* L12 CrPd3 in Pm-3m, uniaxial strain ε = -1% along [001]: LDA magnetic moment 0.00 μB per atom
* CaBiSbTiO6 in R3: r2SCAN+D3(BJ)-ATM mean electronic relative permittivity 5.434, long-wavelength refractive index (mean over directions) 2.331, birefringence (extraordinary less ordinary index) -0.143
* Mg2Zn3CdSe4Te2 in Cm: PBEsol bulk modulus 49 GPa
* CdZnTe2 in P3m1: r2SCAN (remark: doubtful: it includes the strain energy of another functional's geometry) formation energy -0.27 eV per atom
* calcite-type InBO3 in R-3c: PBEsol elastic constant C44 67.84 GPa, highest zone-centre vibration of the computed cell 1222 cm⁻¹, Poisson's ratio (Hill average) 0.311, longitudinal speed of sound in a polycrystal 6.907 km/s, transverse speed of sound in a polycrystal 3.619 km/s, elastic Debye temperature 550.1 K
* YLuV2O8 in I-4m2: HISS elastic constant C13 94.02 GPa, elastic constant C33 345.8 GPa, elastic constant C44 54.08 GPa, Poisson's ratio (Hill average) 0.326, longitudinal speed of sound in a polycrystal 6.557 km/s, transverse speed of sound in a polycrystal 3.335 km/s
* Au3Li in P4/mmm: PET-OMAD-S (machine-learned potential) volume 15.8 Å³ per atom; vs measured: Au3Li (Pm-3m): volume = 15.68 Å³/atom (diffraction)
* C15 LaMg2 in Fd-3m: HSE06 volume 28.4 Å³ per atom; vs measured: volume = 28.49 Å³/atom (295 K, diffraction)
* LaNb2Ru3 in P4/mmm: HSE06 elastic constant C33 321.4 GPa, elastic constant C44 49.85 GPa, Poisson's ratio (Hill average) 0.305, longitudinal speed of sound in a polycrystal 5.341 km/s, transverse speed of sound in a polycrystal 2.827 km/s, elastic Debye temperature 360.3 K
* MgHgTe2 in P-4m2: r2SCAN volume 34.6 Å³ per atom
* Sn3PbSi2 in Imm2, (100)-plane biaxial strain: +1.2%: r2SCAN density of states within about 0.2 eV of the Fermi level 0.067 states/eV per atom, energy relative to the unstrained cell 2.754 meV/atom, mean in-plane stress, positive in tension 1.166 GPa
* Mg3BN3 in P6_3/mmc, external pressure of 12 GPa: HSE06 volume 11.3 Å³ per atom; vs measured: Mg3BN3 (P63/mmc) at ambient pressure: volume = 12.46 Å³/atom (diffraction)
* YNi3Zn2 in Cmmm: PET-OMat-S (machine-learned potential) shear modulus (Hill average) 58.75 GPa, Young's modulus (Hill average) 151.9 GPa, Poisson's ratio (Hill average) 0.292, longitudinal speed of sound in a polycrystal 5.180 km/s, transverse speed of sound in a polycrystal 2.805 km/s, elastic Debye temperature 380.7 K
* PtPdSi in F-43m: HSE06 (remark: without LO-TO splitting) highest zone-center phonon 320 cm⁻¹
* ZrNH in F-43m: PBEsol computed smallest direct gap 1.766 eV
* LiCu3TiS4 in P-43m: HSE06 computed band gap 2.60 eV; vs measured: band gap = 2.23 eV (powder, diffuse reflectance)